r2SCAN gives δ′-Ti2N (+3% biaxial strain in the (001) plane) a V/N of 13.1 A^3/atom. In experiments on unstrained Ti2N (I41/amd), the volume is 12.58 Å³/atom (diffraction).
PBE predicts that GaAlNP (Pmm2) has a Voigt–Reuss–Hill shear modulus of 65.50 GPa, a Hill-averaged Young's modulus of 164.6 GPa, a Poisson's ratio νH in the Hill approximation of 0.256, an empirically estimated Vickers hardness of 9.891 GPa, a longitudinal wave velocity of the polycrystalline aggregate of 7.260 km/s and a vt (polycrystal) of 4.156 km/s.
rVV10 gives MoSeTe (P-6m2) (-3% biaxial strain in the (0001) plane) a lowest ω_opt(Γ) (< 0 if imaginary) of 23.98 cm⁻¹.
MACE-MPA-0 (machine-learned potential) predicts that Mn2FeCo3Ni6 (Pmm2) (-0.8% biaxial strain in the (001) plane) has a V/N of 11.2 A^3/atom.
PBEsol predicts that Ag2MgHfSe4 (P-3m1) has a formation energy from the elements of -0.59 eV atom⁻¹.
GFN1-xTB (tight binding) predicts that ZrSi5N8 (Pm) has a directionally averaged hole effective mass (harmonic mean) of 2.101 m_e, a Voigt–Reuss–Hill shear modulus of 52.47 GPa, a Hill-averaged Young's modulus of 141.3 GPa, a Poisson's ratio νH in the Hill approximation of 0.346 and a longitudinal wave velocity of the polycrystalline aggregate of 8.111 km/s.
PET-MAD-S 1.6 (machine-learned potential) gives Li5AgCl6 (P-3m1) (-3% uniaxial strain along [1-100]) a V/N of 17.4 A^3/atom.
r2SCAN gives beta-BiPd (+1% biaxial strain in the (001) plane) a calculated bandgap of 0.00 eV. As measured, unstrained BiPd (orthorhombic, Cmc21) has a band gap of 0 eV (a metal, no gap).